Calculated properties

- HgPb2ICl3 (Cm): HISS cell volume per atom 39.8 Å^3/atom
- Co2Ni3Ag (P4/mmm, no. 123): EAM (force field) cell volume per atom 12.2 Å^3/atom
- Mg2Cu3As (R-3m, no. 166): GGA-PBEsol cell volume per atom 14.7 Å^3/atom
- NaAgS (P63/mmc): vdW-DF3-opt2 cell volume per atom 20.2 Å^3/atom
- ullmannite-type IrBiSe: LDA cell volume per atom 20.6 Å^3/atom
- YNi2Zn4 (I4/mmm, no. 139): r2SCAN+rVV10 cell volume per atom 14.3 Å^3/atom
- Nb6Cu3Ag (Amm2), -0.75% biaxial strain in the (010) plane: GGA-PBEsol cell volume per atom 15.7 Å^3/atom
- AlSe (R-3m, no. 166): HSE06+D3(BJ) cell volume per atom 23.8 Å^3/atom
- RbCaSbBr6 (P312): HISS+SOC cell volume per atom 39.9 Å^3/atom
- SrCaHgF6 (Imm2): GGA-PBEsol cell volume per atom 14.5 Å^3/atom
- WSn (P6/mmm): TPSS cell volume per atom 21.1 Å^3/atom
- NaO (P63/mmc, no. 194): LDA cell volume per atom 11.6 Å^3/atom [experiment: NaO (P-62m): volume = 12.40 Å³/atom (diffraction)]
- Ag2Cu3Al2 (C2/m, no. 12), -3% uniaxial strain along [001]: r²SCAN cell volume per atom 13.9 Å^3/atom
- wolframite InNbO4: GGA-PBEsol cell volume per atom 12.0 Å^3/atom [experiment: volume = 11.96 Å³/atom (diffraction)]
- Hf3Sn (Pm-3n, no. 223): PET-OMat-S (machine-learned potential) cell volume per atom 21.8 Å^3/atom
- Zr2Pd4HgAu (Cmmm, no. 65): GGA-PBEsol cell volume per atom 16.6 Å^3/atom
- Zr3Sn (Pm-3m, no. 221): PET-MAD-S 1.6 (machine-learned potential) cell volume per atom 22.0 Å^3/atom [experiment: Zr3Sn (Pm-3n): volume = 22.31 Å³/atom (diffraction)]
- Pt2AgB (P-3m1): LDA cell volume per atom 13.8 Å^3/atom
- MgTlO6I (P312, no. 149): GGA-PBEsol cell volume per atom 12.2 Å^3/atom
- La2Co2O3S2 (I4/mmm, no. 139): HSE06 (remark: not the ground state) cell volume per atom 16.1 Å^3/atom
- CaSn2 (P-3m1, no. 164), +1.5% uniaxial strain along [11-20]: LDA cell volume per atom 28.5 Å^3/atom
- Ca3InO (Pm-3m), at 2 GPa: rMS-RPBEl cell volume per atom 23.3 Å^3/atom
- Bi2O2Se (I4/mmm, no. 139): TM cell volume per atom 18.4 Å^3/atom [experiment: volume = 18.49 Å³/atom (diffraction)]
- NbRu5 (Cmmm, no. 65): r2SCAN+rVV10 cell volume per atom 14.2 Å^3/atom
- Ba2CaB2O6 (C2/m, no. 12): GGA-PBEsol cell volume per atom 13.5 Å^3/atom [experiment: volume = 13.76 Å³/atom (diffraction)]
- Ga3Al3P2Sb4 (P3m1, no. 156): PET-MAD-S 1.6 (machine-learned potential) cell volume per atom 26.3 Å^3/atom
- Ni5Li (P4/mmm): PET-OMat-S (machine-learned potential) cell volume per atom 11.1 Å^3/atom
- zinc-blende ZnSe (F-43m), -1% biaxial strain in the (110) plane: GGA-PBEsol cell volume per atom 22.1 Å^3/atom [experiment: unstrained ZnSe (F-43m): volume = 22.55 Å³/atom (diffraction)]
- CaLaAsTe (R3m, no. 160): r²SCAN cell volume per atom 31.2 Å^3/atom
- Sn3SiGe4 (Cm, no. 8), +1.5% uniaxial strain along [001]: r²SCAN cell volume per atom 27.2 Å^3/atom
- SrCuZn (P4/nmm): GGA-PBEsol cell volume per atom 22.6 Å^3/atom
- TaAs (I41md, no. 109): GGA-PBEsol cell volume per atom 17.0 Å^3/atom